N12 gives the rhombohedral AlZnAsS (11-20) surface (space group No. 160) (3.9 Å film) an ionization energy of 5.63 eV.

r²SCAN predicts that a (11-20)-oriented surface of rhombohedral ruthenium metal (Ru) (space group No. 166) (6.7 Å film) has a theoretical band gap E_g of 0.00 eV. Experiment gives bulk Ru (P63/mmc) a band gap of 0 eV (a metal, no gap).

BEEF-vdW gives the (110) surface of Sc2RuZn2 (space group I4/mmm) (4.5 Å film) (remark: doubtful: it includes the strain energy of another functional's geometry) a γ_surf of 1.24 J/m².

r²SCAN gives Mg substituting for Ga (next to 3 N) in Ga4N3As (space group Cm) (1 in 16) a unit-cell edge length a of 12.63 angstrom, a lattice constant b of 3.327 angstrom, a length of lattice vector c of 5.943 angstrom, a ⟨d_NN⟩ (dopant site, 3-fold coordination) of 2.056 angstrom and a change in cell volume per atom of -0.053 %.

r2SCAN+SOC predicts that the (110) surface of Pt2AuZn3 (space group P4/mmm) (6.0 Å film) (remark: doubtful: it includes the strain energy of another functional's geometry) has a γ_surf of 1.50 J/m².

PET-OMat-S+D3(BJ) (machine-learned potential) gives InGaAl2P2SbAs (space group Cm) a formation energy per atom of -0.23 eV per atom.

r²SCAN gives an Ag_{In} center in ε-indium(III) sulfide (1 in 16) a substitution energy E_sub of 3.08 eV.

HSE gives an In_{Au} center in cubic Au2YMg (space group No. 225) (1 in 16) an electronic density of states near the Fermi level (within about 0.4 eV) of 0.444 states/eV per atom.

r2SCAN+SOC gives a neutral Sc vacancy (15-fold site) in Sc5Sn3 (space group P63/mcm) (32-atom cell) an electronic density of states near the Fermi level (within about 0.4 eV) of 0.743 states/eV per atom.

rVV10 predicts that a Hf_{In} center (site 2 of 2) in rhombohedral In3Te4 (space group No. 166) (1 in 12) has an electronic density of states near the Fermi level (within about 0.4 eV) of 0.343 states/eV per atom.

r²SCAN predicts that a Zr_{i} (q = 0) center in orthorhombic Ti2ZrN (space group No. 65) (36-atom cell) has an electronic density of states near the Fermi level (within about 0.4 eV) of 0.562 states/eV per atom.

optPBE-vdW predicts that the double perovskite NbScSr2O6 (010) surface (space group No. 14) (8.5 Å film) has an ionization energy of 6.04 eV.

SOGGA predicts that the orthorhombic CaBaGe (100) surface (space group No. 62) (4.2 Å film) (remark: doubtful: it includes the strain energy of another functional's geometry) has a γ_surf of 0.59 J/m².

PBEsol+SOC predicts that orthorhombic Ta2ZrC (space group No. 65) has an electronic density of states near the Fermi level (within about 0.2 eV) of 0.551 states/eV per atom and an average band velocity magnitude at E_F of 3.456 10⁵ m/s.

r2SCAN+D3(BJ) predicts that a S_{Br} center (site 1 of 3) in orthorhombic ZrIBr2 (space group No. 38) (1 in 16) has a unit-cell edge length a of 6.336 angstrom, a lattice constant b of 12.45 angstrom, a length of lattice vector c of 6.889 angstrom, a ⟨d_NN⟩ (dopant site, 2-fold coordination) of 2.437 angstrom and a change in cell volume per atom of -1.424 %.

PET-OMat-S (machine-learned potential) predicts that a neutral H interstitial in MgTa3B8 (space group P6/mmm) (48-atom cell, from the pure elements) has a formation enthalpy of 1.10 eV.

r²SCAN predicts that a neutral S vacancy (site 3 of 4) in Bi5S7 (space group C2/m) (36-atom cell) has an average outward relaxation of the first-neighbor shell around the defect of -0.267 angstrom and a maximum atomic displacement in the host lattice of 0.979 angstrom.

r²SCAN predicts that the monoclinic Bi5Sb7 (010) surface (space group No. 8) (6.6 Å film) has a theoretical band gap E_g of 0.36 eV.

HSE predicts that the monoclinic Pb6S2SeTe3 (010) surface (space group No. 12) (13.2 Å film) has a CBM depth below vacuum of 3.48 eV.

AM05 gives the trigonal Ag3Pd2Mg4 (10-10) surface (space group No. 164) (7.8 Å film) a vacuum work function of 3.64 eV.

MACE-MPA-0 (machine-learned potential) predicts that the tetragonal ScGeO (100) surface (space group No. 129) (3.7 Å film) has a γ_surf of 0.64 J/m².

HSE gives the orthorhombic TiHf2N (010) surface (space group No. 71) (10.2 Å film) an electronic density of states near the Fermi level (within about 0.2 eV) of 0.463 states/eV per atom.

GGA-PBEsol predicts that a Mn_{Fe} center in monoclinic magnesium ferrite (MgFe2O4) (space group No. 10) (1 in 8) has a substitution energy E_sub of -0.36 eV.

r2SCAN+rVV10 gives a sheet of monoclinic ordered MoSe0.5Te1.5 (space group No. 8) (1 layer) (remark: doubtful) an ionization energy of 5.32 eV.